Simulation summary

At the PET-OMat-S (machine-learned potential) level, Ru4HfTaSi4 (space group P4/mmm) shows a bulk modulus K of 206 GPa.
According to MACE-MPA-0 (machine-learned potential), orthorhombic WMo (space group No. 65) has a bulk modulus K of 339 GPa.
According to SevenNet-l3i5 (machine-learned potential), rhombohedral BiRuFe$_2$O$_6$ (space group No. 146) has a bulk modulus K of 137 GPa.
At the PET-MAD-S 1.6 (machine-learned potential) level, tetragonal WP (space group No. 109) (keeping the TaP lattice) shows a bulk modulus K of 165 GPa.
At the SevenNet-0 (machine-learned potential) level, monoclinic MgSnZn$_2$O$_4$ (space group No. 12) shows a bulk modulus K of 88 GPa.
At the DFT-PBEsol level, WC-type MoP shows a bulk modulus K of 238 GPa. In the lab, MoP (P-6m2) shows a bulk modulus of 213 GPa (WC-type hexagonal, powder, 300 K, high-pressure synchrotron XRD).
At the PET-MAD-S 1.6 (machine-learned potential) level, hexagonal close-packed Ru shows a bulk modulus K of 263 GPa. Measurements on it find a bulk modulus of 321 GPa.
At the rev-vdW-DF2 level, lonsdaleite (C) (space group No. 194) shows a bulk modulus K of 435 GPa. In experiments on C (diamond, Fd-3m), the bulk modulus is 442 GPa (isothermal).